Crystal	Symmetry	Case	Functional	Remark	top zone-centre optical mode [cm⁻¹]	measured
orthorhombic barium lead zirconium oxide (Ba4PbZr5O15)	Cmmm	-	MACE-MPA-0 (machine-learned potential)	without LO-TO splitting	737	-
orthorhombic indium gallium nitride (In5GaN6)	Pmm2	-	GFN1-xTB (tight binding)	without LO-TO splitting	466	-
NbAs	I41md	+2% biaxial strain in the (001) plane, other dimensions held	PET-OMAD-S (machine-learned potential)	without LO-TO splitting	249	unstrained NbAs (non-centrosymmetric body-centred tetragonal (NbAs type), I41md): highest zone-centre phonon 268.2 cm⁻¹ (single crystal, 300 K, polarized micro-Raman)
La2BiAlO6	P4/mmm	-	PET-OMat-S (machine-learned potential)	without LO-TO splitting	773	-
rutile TiO2	P42/mnm	uniaxially strained by +2% along [001]	GFN1-xTB (tight binding)	without LO-TO splitting	671	unstrained TiO2 (rutile, P42/mnm): highest zone-centre phonon 826 cm⁻¹ (Raman-active B2g mode)
monoclinic SiGe5P8	Pm	-	SevenNet-0 (machine-learned potential)	without LO-TO splitting	458	-
Sc3InN4	C2/m	+2.25% biaxial strain in the (001) plane	PBE	without LO-TO splitting	580	-
hexagonal magnesium zinc oxide (MgZnO2)	P-6m2	+1.6% strain along [0001], no Poisson relaxation	PET-OMAD-S (machine-learned potential)	without LO-TO splitting	506	-
tetragonal strontium titanium bismuth oxide (Sr2TiBiO6)	P4/mmm	-	SevenNet-0 (machine-learned potential)	without LO-TO splitting	683	-
rhombohedral indium gallium selenide (InGaSe2)	R3m	-	rev-vdW-DF2	without LO-TO splitting	258	-
tetragonal intermetallic IrCo2Ag	P4/mmm	-	PET-OMat-S (machine-learned potential)	without LO-TO splitting	221	-
NaCl-type ThS	-	-	r2SCAN	without LO-TO splitting	275	-
trigonal GaAl2NP2	P3m1	-	PBE	without LO-TO splitting	559	-
orthorhombic Ga2AsCl	Pmn21	-	r2SCAN	without LO-TO splitting	304	-
tetragonal sodium neodymium oxide (NaNdO2)	I41/amd	at the lattice parameters of NaGdO2	MACE-MPA-0 (machine-learned potential)	without LO-TO splitting	402	-
trigonal Zr2GeO6	P-3m1	-	SevenNet-l3i5+D3(BJ) (machine-learned potential)	without LO-TO splitting	604	-
scrutinyite-type SnO2	-	uniaxially strained by -0.75% along [100]	PBEsol	without LO-TO splitting	715	unstrained SnO2 (rutile, P42/mnm): highest zone-centre phonon 779.5 cm⁻¹ (powder, 80 K, Raman spectroscopy)
SnSb2Te4	-	2D sheet	LDA	without LO-TO splitting	173	-
gallium sulfide (GaS)	-	2D sheet, ε_yy = +1.6%, other strain components zero, y in-plane and ⊥ shortest lattice vector	PET-OMat-S (machine-learned potential)	without LO-TO splitting	340	-
rock-salt RbBr	Fm-3m	-	PBEsol	without LO-TO splitting	86	RbBr (Fm-3m): highest zone-centre phonon 88 cm⁻¹ (film, far-infrared transmission)
trigonal Al4PAs2Sb	P3m1	-	PBE	without LO-TO splitting	421	-
La2PtVO6	P4/mmm	-	MACE-MPA-0 (machine-learned potential)	without LO-TO splitting	648	-
CdHg2Te3	C2	+3% uniaxial strain along [100]	PBE	without LO-TO splitting	171	-
YSc4GaN6	C2	-	PBE	without LO-TO splitting	623	-
SiO2	Pna21	-	BKS (force field)	doubtful: it relaxed to a cell whose proportions differ from the given one's by over 8%; without LO-TO splitting	1269	SiO2 (P42/mnm): highest zone-centre phonon 966.2 cm⁻¹ (Raman)
wurtzite MgO	P63mc	+3% biaxial strain in the (11-20) plane	rigid-ion Morse (force field)	without LO-TO splitting	599	unstrained MgO (rocksalt, Fm-3m): highest zone-centre phonon 396 cm⁻¹ (single crystal, 300 K, infrared spectroscopic ellipsometry)
tetragonal potassium lanthanum hafnium sulfide (KLaHf2S6)	P4/mmm	-	PBEsol	without LO-TO splitting	451	-
TiSi	Cmmm	+2% uniaxial strain along [100]	PBE	without LO-TO splitting	350	-
tetragonal GeO2	-	-	PET-OMat-S (machine-learned potential)	without LO-TO splitting	779	highest zone-centre phonon 870 cm⁻¹ (rutile, single crystal, B2g, Raman)
cubic lutetium zirconium selenide (Lu3ZrSe4)	Pm-3m	-	PET-OMAD-S (machine-learned potential)	without LO-TO splitting	200	-
Ga2BSbAs2	P3m1	-	PBEsol	without LO-TO splitting	603	-
trigonal Te	P3121	-	PBE+D3(BJ)	without LO-TO splitting	127	highest zone-centre phonon 142 cm⁻¹ (crystalline tellurium, Raman scattering)